PET-OMat-S (machine-learned potential) predicts that chalcopyrite CuGaS2 in I-42d (-2% uniaxial strain along [110]) has a volume per atom of 18.9 Å^3/atom. In experiments on unstrained CuGaS2 (I-42d), the volume is 18.72 Å³/atom (diffraction).